Crystal	Space group	Method	C33 [GPa]	C44 [GPa]	C66 [GPa]	measured
Ta	Im-3m	MS2	284	76.4	76.4	C44 82 GPa (single crystal, 300 K)
YAB (YAB)	-	PBEsol	258	69.3	96.0	C33 270.9 GPa (295 K, ultrasonic pulse-echo), C44 74.9 GPa (295 K, ultrasonic pulse-echo)
ceria (CeO2)	Fm-3m	r2SCAN+rVV10	370	58.5	58.5	C44 60 GPa (fluorite, single crystal, 298 K)
hafnium tin carbide MAX phase	-	r²SCAN	264	104	96.3	-
famatinite-type Cu3SbSe4	-	LAK	75.8	32.3	32.2	-
kagome-staircase nickel orthovanadate	-	r2SCAN0	256	69.8	74.9	-
δ-MoN	P63mc	vdW-DF-cx	775	280	184	-
Ag (silver)	-	vdW-DF-cx	140	53.1	53.1	C44 46.1 GPa (single crystal)
gamma′-Ni3Al	Pm-3m	OFR2	283	149	149	C44 124 GPa (single crystal)
clausthalite (lead selenide)	-	PBE0	129	19.1	19.1	C44 15.91 GPa (298 K)
Be2C	Fm-3m	revPBE	558	195	195	-
L12 NbRh3	-	r2SCANh	457	202	202	-